Simulation summary

With PBEsol, we obtain for Ta₃GaC₂ [P6₃/mmc, no. 194] a wavenumber of the lowest-lying optical phonon at the Brillouin zone centre (negative if imaginary) of 48.42 cm-1.

With SevenNet-l3i5 (machine-learned potential), we obtain for LaZnSi [I41md] an isotropic shear modulus μ (Hill approximation) of 29.23 GPa, an isotropic Young's modulus in the Voigt–Reuss–Hill (VRH) scheme of 77.59 GPa, a stiffness matrix element C11 of 108.2 GPa, a stiffness matrix element C12 of 55.67 GPa, a stiffness matrix element C13 of 56.92 GPa and a stiffness matrix element C33 of 119.3 GPa.

With MACE-MPA-0 (machine-learned potential), we obtain for Ba₂Bi₂O₂Se₃ [C2/m, no. 12] a compression modulus of 37 GPa.

Calculations on BaPt₃ [R3̄m, no. 166] (ε_[112̄0] = -4.5%, uniaxial) with r2SCAN yield a density of states within about 0.2 eV of the Fermi energy of 0.532 states/eV per atom, a Fermi velocity averaged over the Fermi surface of 5.736 10⁵ m/s, an E(ε) − E(0) of 36.03 meV/atom and a longitudinal stress in uniaxial tension (+) or compression (−) of -10.53 GPa.

Calculations on Sn₂Ge₃ [Imm2, no. 44] with SOGGA11 yield an E_form of 0.04 eV atom⁻¹.

Calculations on SrMgAu₂In₂ [P3̄m1, no. 164] with r2SCAN+SOC yield a density of states within about 0.2 eV of the Fermi energy of 0.368 states/eV per atom.

Calculations on AlBN₂ [R3m, no. 160] (P = 20 GPa) with r2SCAN (remark: without LO-TO splitting) yield a highest-frequency Γ mode without LO–TO splitting of 1233 cm-1.

Calculations on B₁₂SiC [R3m, no. 160] with BEEF-vdW yield an E_form of -0.01 eV atom⁻¹.

With GAM, we obtain for A15 V₃Sb [Pm3̄n, no. 223] a cell volume per atom of 14.6 A^3/atom. As measured, V3Sb (Pm-3n) has a volume of 15.07 Å³/atom (diffraction).

Calculations on CdBe4S2Se3 [Imm2] (+3% uniaxial strain along [010]) with r2SCAN yield a wavenumber of the lowest-lying optical phonon at the Brillouin zone centre (negative if imaginary) of 51.33 cm-1, an orientationally averaged electronic relative permittivity εr,∞ of 5.592 and a mean long-wavelength refractive index of 2.365.

With MACE-MPA-0 (machine-learned potential), we obtain for LaAgOSe [P4/nmm, no. 129] a wavenumber of the lowest-lying optical phonon at the Brillouin zone centre (negative if imaginary) of 39.90 cm-1.

With HSE06, we obtain for PdSb₂ [Pnnm, no. 58] a cell volume per atom of 23.5 A^3/atom. Measurements on PdSb2 (Pa-3) find a volume of 22.45 Å³/atom (diffraction).